Simulation summary

crystal  space group  case  functional  remark  result  experiment
CdPbSSe  R3m  (10-10) biaxial strain, ε = -2%  rev-vdW-DF2  -  volume 24.9 Å^3/atom  -
strontium titanium oxide  P4mm  -  GW (G0W0@PBE)  -  calculated direct band gap 3.902 eV  SrTiO3 (cubic perovskite): smallest direct gap = 3.75 eV (Γ-Γ)
BrClCo  -  two-dimensional structure  PBE+U  -  magnetic moment per atom 1.00 μB/atom  -
HgPbSeTe  P3m1  -  PET-OMat-S (machine-learned potential)  -  volume 38.3 Å^3/atom  -
2H-CuAlO2  P63/mmc  -  PBE  -  elastic tensor component C33 527.0 GPa; elastic tensor component C44 39.59 GPa; Poisson's ratio (Hill) 0.295; longitudinal sound velocity vl (polycrystalline) 7.434 km s⁻¹; polycrystalline transverse sound velocity 4.012 km s⁻¹; elastic-constant Debye temperature TD 613.8 K  -
ordered LiGaS0.25Se1.75  P3m1  -  LDA  -  electronic density of states near the Fermi level (within about 0.4 eV) 0.190 states/eV per atom  -
ordered Hf0.5Zr0.5Ni3  P-6m2  uniaxial [11-20] strain of +1%  revPBE  -  calculated band gap 0.00 eV  -
ordered In0.75Ga0.25Sb  P-43m  -  PBE  doubtful  G_Hill 18.27 GPa; Young's modulus E in the Hill approximation 47.32 GPa; elastic tensor component C11 55.65 GPa; elastic tensor component C12 29.77 GPa; elastic tensor component C44 23.03 GPa; Poisson's ratio (Hill) 0.295  -
GaAlN2  P3m1  -  CHGNet 0.3.0 (machine-learned potential)  -  volume 11.2 Å^3/atom  -
Mg2CdZnO4  P3m1  P3m1 order with 10% unlike pairs  PET-OMat-S (machine-learned potential)  -  ΔE relative to the P3m1 ordered structure (40% unlike pairs) 2.317 meV atom⁻¹  -
Bi2Pd  I4/mmm  -  PBE+D3(BJ)  without LO-TO splitting  highest Γ-point phonon frequency 108 cm-1  -
HfO6Si2  C222  -  PBEsol  -  crystal density 3.598 g/cc; ⟨dNN⟩ 1.657 Å; cell parameter a 5.189 Å; unit cell dimension b 9.831 Å; unit-cell edge length c 5.983 Å; mean distance between the hafnium site and the 4 closest atoms 1.928 Å  -
Pb2SnI6  P3m1  +4.5% biaxial strain in the (0001) plane  rev-vdW-DF2  -  cell parameter a 4.742 Å; unit-cell edge length c 20.17 Å; crystal density 5.473 g/cc; ⟨dNN⟩ 3.265 Å; minimum first-shell distance around Sn 3.243 Å; d_max from Sn to its first coordination shell 3.243 Å  -
vanadium disulfide  -  two-dimensional structure  RPBE  -  conduction band minimum below the vacuum level 5.75 eV  -
FeB-type HfSi  Pnma  +2% uniaxial strain along [100], other dimensions held  PBEsol  -  calculated band gap 0.00 eV  -
wurtzite zinc(II) sulfide  -  -  MACE-MPA-0+D3(BJ) (machine-learned potential)  -  incompressibility 78 GPa  bulk modulus = 76 GPa (single crystal)
InAl3B2N6  Cm  -  rev-vdW-DF2  -  crystal density 3.546 g/cc; ⟨dNN⟩ 1.669 Å; cell parameter a 14.53 Å; unit cell dimension b 2.803 Å; unit-cell edge length c 7.987 Å; β angle of the conventional unit cell 119.8 degrees  -
neodymium cuprate  I4/mmm  (001) biaxial strain, ε = -1.5%  HSE06  -  largest on-site spin moment 2.798 μB  Nd2CuO4 (I4/mmm): ordered moment = 1.3 μB (for Nd, roughly, at 0.4 K, by neutron scattering, on a single crystal)
Mo2NbS8W  Imm2  (010) biaxial strain, ε = +1%  r2SCAN+SOC  -  electronic density of states near the Fermi level (within about 0.4 eV) 0.206 states/eV per atom  -
Nb2CN  Pmm2  -  PBEsol  -  electronic density of states near the Fermi level (within about 0.4 eV) 0.420 states/eV per atom  -
GaMn6Sn  P-6m2  uniaxial [0001] strain of -0.8%  PBEsol  -  electronic density of states near the Fermi level (within about 0.2 eV) 1.431 states/eV per atom; spin polarization around the Fermi energy 49.64 %; largest on-site spin moment 1.379 μB; energy relative to the unstrained structure 0.643 meV atom⁻¹; axial stress under uniaxial loading (tensile positive) -2.195 GPa  -
lithium orthovanadate  Pmn21  ε_biax = +1.5% in the (001) plane, all other strains zero  r2SCANh  -  calculated band gap 5.27 eV  unstrained Li3VO4 (Pmn21): optical gap = 3.87 eV (single crystal, UV-visible transmission edge)
C2FeLi2O6  P21/c  -  PBE+U  -  enthalpy of formation -2.03 eV per atom  -
cubic barium titanium oxide  Pm-3m  shear strain of +0.75% between the [110] and [001] directions  revTPSS  -  energy relative to the unstrained structure 0.290 meV atom⁻¹; τ 0.942 GPa  -
ordered Hf0.5Zr0.5Br4  P2  using the HfZrCl8 cell parameters  PBE  -  calculated band gap 2.42 eV  -
ordered Sn0.5625Si0.4375  Cm  -  PET-MAD-S 1.6 (machine-learned potential)  -  enthalpy of formation 0.16 eV per atom  -
ordered Sn0.2Ge0.8S0.6Te0.4  R3m  uniaxial [1-100] strain of -1.5%  rev-vdW-DF2  -  volume 24.0 Å^3/atom  -
CdRh2O4  Fd-3m  -  r2SCAN  -  crystal density 7.413 g/cc; ⟨dNN⟩ 2.075 Å; cell parameter a 8.815 Å; mean distance between the cadmium site and the 4 closest atoms 2.186 Å  a = 8.781 Å (spinel)
yttrium mononitride  P-6m2  -  r2SCAN  -  calculated direct band gap 0.251 eV  YN (Fm-3m): smallest direct gap = 1.45 eV (powder, optical absorption edge)
MgNaO4V  Cmcm  uniaxial [001] strain of +1%  PET-OMAD-S (machine-learned potential)  -  volume 12.0 Å^3/atom  -
ordered In0.25Al0.75P  Pm  at 1.5 GPa  HSE06@PBE  -  calculated direct band gap 2.458 eV  -
CO4Sn  C2  -  PW91  doubtful: it includes the strain energy of another functional's geometry  enthalpy of formation -1.23 eV per atom  -